Li3Sb in Fm-3m | PET-OMat-S (machine-learned potential) (remark: without LO-TO splitting) | highest-frequency Γ mode without LO–TO splitting: 333 cm-1
ordered Mg₀.₂₅Zn₀.₇₅O in Amm2 | GGA-PBEsol (remark: without LO-TO splitting) | highest-frequency Γ mode without LO–TO splitting: 545 cm-1
SnSi2Ge3 in I-4m2, -1.5% biaxial strain in the (001) plane | GGA-PBE (remark: without LO-TO splitting) | highest-frequency Γ mode without LO–TO splitting: 385 cm-1
hafnon (hafnium silicate) | GGA-PBEsol (remark: without LO-TO splitting) | highest-frequency Γ mode without LO–TO splitting: 1017 cm-1; vs experiment: highest zone-centre phonon 1018 cm⁻¹ (Raman spectroscopy)